Simulation summary

- Sc4C3 in I-43d, point defect H_i: r²SCAN relaxation volume Ω_rel of an interstitial hydrogen atom 3.7 Å^3, Δμ_tot of the cell upon incorporation of a single H atom 0.00 μ_B
- AgIn3As2Se2 in P-4m2: r2SCAN+rVV10 shear modulus 19 GPa, modulus of elasticity in tension 50 GPa
- YTh5(131) surface in Cmmm: RPBE RPBE molecular adsorption energy of CO2 -2.01 eV
- ZnSiN2 (zinc silicon nitride) in Pmc21: r²SCAN enthalpy of formation -0.91 eV/atom
- Ba3Ta6Si4O26 in P-62m: HSE06 calculated direct gap Eg^dir 4.65 eV
- α-germanium monosulfide: HSE06 calculated direct gap Eg^dir 1.71 eV [lab value: smallest direct gap = 1.59 eV (single crystal, 295 K, photoreflectance)]
- ScNbB3(151) surface in Cmcm: r²SCAN surface formation energy 2.88 J/m2
- CuP2 in P21/c: r2SCAN+rVV10 volume per atom 15.8 Å³ per atom [lab value: volume = 16.14 Å³/atom (diffraction)]
- Sc2W3O12 in Pbcn: r²SCAN shear modulus 25 GPa, modulus of elasticity in tension 61 GPa
- chromium aluminum carbide MAX phase in P63/mmc, point defect V_Al⁰: r²SCAN M_tot(with vacancy) − M_tot(pristine) 0.83 μ_B
- In8Te12S3 in C2/c: the study of doping limits (r2SCAN+rVV10, against HSE06's band edges) CBM energy minus n-type Fermi-level pinning energy 0.43 eV
- V2AlN in P63/mmc, no spin: r2SCAN+rVV10 shear modulus 138 GPa, modulus of elasticity in tension 334 GPa
- farringtonite (trimagnesium phosphate): HSE06 calculated direct gap Eg^dir 7.12 eV, D_calc 2.73 g/cm^3, formation energy with respect to competing phases -69 meV atom⁻¹ [lab value: density = 2.74 g/cm³ (farringtonite, measured specific gravity)]
- InAl2As3 in Cc: r²SCAN calculated direct gap Eg^dir 1.70 eV
- Ag8Hg7CrSb8Se16 in P1: r2SCAN+rVV10 (remark: the magnetic order is undecided) total magnetic moment per atom 0.10 μB per atom
- LuNi4B in P6/mmm, (20-21) surface, no spin: RPBE surface formation energy 1.85 J/m2
- Na2BaTa2O7 in I4/mmm: r²SCAN D_calc 6.66 g/cm^3, formation energy with respect to competing phases 27 meV atom⁻¹, energy of cohesion 6.27 eV/atom
- B2 MnNi, double counting: fixed, kelvin: 600: r2SCAN+DMFT at 600 K with a fixed double counting, paramagnetic PM-state E_gap (DMFT) 0.0 eV, largest long-time local moment (z component, paramagnetic DMFT) 3.56 μ_B, max. local √⟨m_z²⟩ (DMFT) 3.71 μ_B [lab value: MnNi (L1_0, P4/mmm): band gap = 0 eV (a metal, no gap)]
- D022 NbPd3: PBEsol calculated VBM–CBM gap 0.00 eV
- rock-salt vanadium carbide in Fm-3m: r²SCAN volume per atom 8.9 Å³ per atom [lab value: volume = 9.14 Å³/atom (diffraction)]
- SrBi2O6(0001) surface in P-31m: r²SCAN H2O adsorption energy (ΔE_ads) at a cationic metal or metalloid center -1.07 eV, CO adsorption energy (ΔE_ads) at a cationic metal or metalloid center -0.35 eV, E_ads(CO) − E_ads(H2O) on a metal or metalloid ion 0.73 eV
- ScInTe3 in R3m: r2SCAN+rVV10 enthalpy of formation -0.92 eV/atom
- CaF2-type nickel disilicide: LDA enthalpy of formation -0.47 eV/atom [lab value: formation enthalpy = -87.7 kJ/mol, or -0.303 eV/atom]
- Ca3Ga3TaSi2O14 in P321: r²SCAN total magnetic moment per atom 0.00 μB per atom
- Ta3Si2(111) surface in P4/mbm: r²SCAN surface formation energy 2.29 J/m2
- Ca23CrSn4O32 in P2/m, (001) surface: r²SCAN surface formation energy 0.76 J/m2
- Ta3W2 in I4/mmm, (107) surface: PBEsol surface formation energy 3.12 J/m2
- In3AsSe3 in Pmm2: r²SCAN incompressibility 30 GPa
- MgZnO2 in Pna21: DD-RSH-CAM with spin-orbit coupling calculated energy by which the lowest direct gap exceeds the band gap with the DD-RSH-CAM functional 0.00 eV
- PrNiSi2(131) surface in Cmcm: RPBE RPBE-calculated hydrogen adsorption energy ΔE_H* -0.13 eV, RPBE-calculated sulfur adsorption energy ΔE_S* -1.85 eV, hydrogen adsorption energy minus sulfur adsorption energy calculated with the RPBE functional 1.71 eV
- TlV4O10 in C2/m, neutral O vacancy: r2SCAN+U M_tot(with vacancy) − M_tot(pristine) 2 μ_B
- Tl24CaZn7Cl40 in I-4m2, (112) surface: r²SCAN surface formation energy 0.15 J/m2